PBE+D2 predicts that ZrTiN2I2 (#25) (-1.6% [100] uniaxial strain) has a calculated band gap of 0.33 eV.
rSCAN predicts that stannite Cu2HgSnSe4 (#121) (+4.5% [001] uniaxial strain) has an average volume per atom of 24.9 Å³/atom. When unstrained Cu2HgSnSe4 (I-42m) is measured, the volume is 24.25 Å³/atom (diffraction).
GGA-PBEsol predicts that SiSn (Cm) has a volumetric mass density of 4.564 g/cm^3, a mean distance to the closest neighbouring atom of 2.513 Å, a lattice constant a of 13.98 Å, a lattice parameter b of 4.216 Å, a c of 7.354 Å and a conventional unit-cell parameter β of 99.75 degrees.
GGA-PBE gives BaCdSb2 (#139) (in the unit cell of BaMnSb2) a mean distance to the closest neighbouring atom of 3.130 Å and a mean bond length between the Cd site and its 4 nearest neighbours of 2.931 Å.
GGA-PBE predicts that 6H-zinc sulfide (#186) (under biaxial strain of -1.5% in the (0001) plane) has a calculated Eg^dir of 2.067 eV. Measurements on unstrained ZnS (6H, P63mc) find a band gap of 3.84 eV.
PET-OMat-S (machine-learned potential) predicts that RuPb2TaO6 (Fm-3m) (-1% biaxial strain in the (111) plane) has an E_strain of 1.837 meV/atom and a mean in-plane stress σ∥ (positive = tensile) of -2.263 GPa.
GGA-PBEsol gives InGaO3 (#161) (+1.5% [0001] uniaxial strain) (remark: without LO-TO splitting) a highest optical phonon frequency at Γ of 625 cm⁻¹.
r²SCAN gives antiperovskite MgCCo3 (#221) (ISPIN = 1) (remark: doubtful: it includes the strain energy of another functional's geometry) an energy relative to the ferromagnetically initialized state of 29.17 meV per Co atom.
r²SCAN gives potassium hexachlorotungstate(IV) (K2WCl6) (#225) a DOS within ~0.2 eV of EF of 1.082 states/eV per atom.
r²SCAN predicts that Sr4ZrHf3O12 (#47) (2 GPa) has an electron effective mass m* of 0.50 m_0.
AM05 gives Ba2ZrPbO6 (#123) (remark: doubtful: the gap is so narrow that the bands may be inverted) a hole effective mass (harmonic mean over directions) of 1.341 m_0.
GGA-PBEsol gives Ni3Al4 (#166) a lattice constant a of 2.739 Å, a c of 42.02 Å, a volumetric mass density of 5.184 g/cm^3, a mean distance to the closest neighbouring atom of 2.429 Å, a shortest Ni–neighbor distance in the first coordination shell of 2.417 Å and a distance from nickel to the furthest atom in its first coordination sphere of 2.739 Å.
DFT-LDA gives MnNi2Ge2 (Cmcm) (remark: doubtful) a calculated band gap of 0.00 eV.
DFT-LDA predicts that GeBi3SbTe7 (#156) (under biaxial strain of -1.2% in the (0001) plane) has an electron effective mass m* of 0.12 m_0.
HSE06@PBE gives PbIn2O4 (#40) ([001]–[010] shear strain: +2.25%) a calculated Eg^dir of 3.647 eV.
PBE+U gives Ba2Lu2Mn4O11 (#65) a calculated Eg sampled on the k-grid (possibly larger than the full-zone gap, set to 0 when less than 0.1 eV) of 0.15 eV.
r²SCAN gives RbScTi2O6 (#121) (5 GPa) an average volume per atom of 11.1 Å³/atom.
DFT-LDA gives ordered W0.5Mo0.5Te2 (#187) (under biaxial strain of +1% in the (0001) plane) a calculated Eg^dir of 0.837 eV.
rev-vdW-DF2 predicts that HfZrTiN3 (#44) (under biaxial strain of -1.5% in the (001) plane) has a calculated band gap of 0.00 eV.
GGA-PBEsol gives ordered Hf0.25Ti0.75O2 (#71) (+2.25% biaxial (001) strain at constant perpendicular cell length) a calculated band gap of 1.86 eV.
GGA-PBE gives SnGe2Se3 (#8) (under biaxial strain of -1.6% in the (001) plane) an average volume per atom of 25.1 Å³/atom.
PET-OMat-S (machine-learned potential) gives HfMoP2 (#44) (-2.4% [100] uniaxial strain) an average volume per atom of 16.0 Å³/atom.
PBE+D3(BJ) predicts that zinc germanium nitride (ZnGeN2) (#166) has a compression modulus of 204 GPa.
GGA-PBEsol predicts that NiSnSb2 (R3m) has a lattice constant a of 4.216 Å, a c of 21.52 Å, a volumetric mass density of 6.333 g/cm^3 and a mean distance to the closest neighbouring atom of 2.541 Å.
r²SCAN predicts that Ti2NbCN2 (#164) (remark: doubtful: the k-mesh, or the interpolation on it, may be too coarse) has a DOS within ~0.2 eV of EF of 0.345 states/eV per atom.
GGA-PBEsol predicts that TiWN2 (#187) (under biaxial strain of +2% in the (0001) plane) has an average volume per atom of 9.9 Å³/atom.
PET-OMAD-S (machine-learned potential) gives PbZn2N2 (#164) a compression modulus of 115 GPa.
PBE+D3(BJ) gives zinc chloride (ZnCl2) (#166) a total (electronic + ionic) dielectric constant of 9.3.
r²SCAN gives Co2TeO6 (#136) a largest on-site spin moment of 2.980 Bohr magnetons.
r²SCAN predicts that GeSiO4 (F-43m) (on the lattice of SnSiO4) has an electron effective mass m* of 0.37 m_0.
PET-OMAD-S (machine-learned potential) predicts that CuPt-ordered InGaAs2 (R3m) has a frequency of the lowest Γ-point optical mode (negative values denote imaginary frequencies) of 43.17 cm⁻¹.
GGA-PBEsol gives Ga2B3N3P2 (#8) (5 GPa) an electron effective mass m* of 0.40 m_0.